compound & space group & system & theory & formation energy [eV per atom] & experiment \\
\hline
Mg$_3$Cd$_8$ZnTe$_{12}$ & P1, No. 1 & - & HSEsol & -0.66 & - \\
Hg24Se32TcZn7 & I-42m, #121 & - & r2SCAN+rVV10 & -0.33 & - \\
La$_{15}$Ni$_8$O$_{32}$ & Cm, No. 8 & - & r2SCAN+U & -2.94 & - \\
BiHg$_8$Cd$_7$O$_{16}$ & C2/m, No. 12 & - & HSE06 hybrid DFT & -0.67 & - \\
Sc$_{10}$Sb$_3$Te$_3$ & P2$_1$/m, No. 11 & - & r2SCAN+rVV10 & -1.00 & - \\
SrSiN$_2$ & P2$_1$/c, No. 14 & - & r2SCAN meta-GGA & -1.39 & - \\
Cu$_3$Nb$_2$O$_8$ & P$\bar{1}$, No. 2 & - & r2SCAN meta-GGA & -1.88 & - \\
Nb$_3$Te$_2$ & I4/mmm, No. 139 & - & rev-vdW-DF2 & -0.34 & - \\
PbTiO$_4$ & I4$_1$md, No. 109 & - & HSE06 hybrid DFT & -1.89 & - \\
Pd$_7$Au$_5$ & C2/m, No. 12 & - & OFR2 & -0.05 & - \\
Co4Ga3Ge & Im-3m & no spin & r2SCAN meta-GGA & -0.07 & - \\
Ni4FeS4 & P4mm & - & r2SCAN meta-GGA & -0.32 & - \\
RhIr2 & Immm & - & r2SCAN meta-GGA & -0.03 & - \\
Rb$_2$SiF$_6$ (rubidium fluosilicate) & Fm$\bar{3}$m, No. 225 & - & r2SCAN+rVV10 & -3.46 & formation enthalpy = -2838 kJ/mol, or -3.268 eV/atom (single crystal, 298 K) \\
Gd$_2$ZrO$_5$ & Cmcm, No. 63 & - & r2SCAN meta-GGA & -3.70 & - \\
Ce$_2$Y$_2$O$_7$ & Fd$\bar{3}$m, No. 227 & - & r2SCAN meta-GGA & -3.62 & - \\
SrAu$_2$F$_8$ & I422, No. 97 & - & r2SCAN meta-GGA & -2.08 & - \\
Al$_6$C$_3$N$_2$ & R$\bar{3}$m, No. 166 & - & r2SCAN meta-GGA & -0.53 & - \\
CeNiGa2 & Cmmm & - & r2SCAN meta-GGA & -0.65 & - \\
UMn$_6$Ge$_6$ & Immm, No. 71 & - & r2SCAN meta-GGA & -0.20 & - \\
Sr$_6$PbO$_8$ & Fm$\bar{3}$m, No. 225 & - & r2SCAN meta-GGA & -2.63 & - \\
FeGa & P4/mmm, No. 123 & - & r2SCAN+rVV10 & -0.12 & - \\
MgHg$_2$ & I4/mmm, No. 139 & - & GGA-PBEsol & -0.22 & formation enthalpy = -60.5 kJ/mol, or -0.209 eV/atom (298 K, Knudsen effusion mass spectrometry) \\
Cr3Si-type triniobium aluminide & - & spin polarization neglected & r2SCAN meta-GGA & -0.23 & Nb3Al (Pm-3n): formation enthalpy = -77 kJ/mol, or -0.2 eV/atom (powder, 298 K, Knudsen effusion vapour pressure) \\
Ti$_6$PtAu & Pm$\bar{3}$, No. 200 & - & r2SCAN meta-GGA & -0.54 & - \\
BiAsSe3 & Pnma & - & r2SCAN+D4 & -0.25 & - \\
M-yttrium orthoniobate & - & - & HSE06 hybrid DFT & -3.30 & - \\
Hg$_{24}$Cd$_7$MoSe$_{32}$ & Cm, No. 8 & - & r2SCAN+rVV10 & -0.31 & - \\
Na$_3$MoO$_4$ & Pmn2$_1$, No. 31 & - & r2SCAN+U & -1.96 & - \\
Rb$_4$In$_2$Te$_5$ & P$\bar{1}$, No. 2 & - & r2SCAN+rVV10 & -0.99 & - \\
Mg$_3$HgTe$_4$ & P$\bar{4}$3m, No. 215 & - & r2SCAN+rVV10 & -0.80 & - \\
HfN (hafnium(III) nitride) & P6$_3$/mmc, No. 194 & - & r2SCAN meta-GGA & -1.92 & HfN (Fm-3m): formation enthalpy = -369.3 kJ/mol (298 K) \\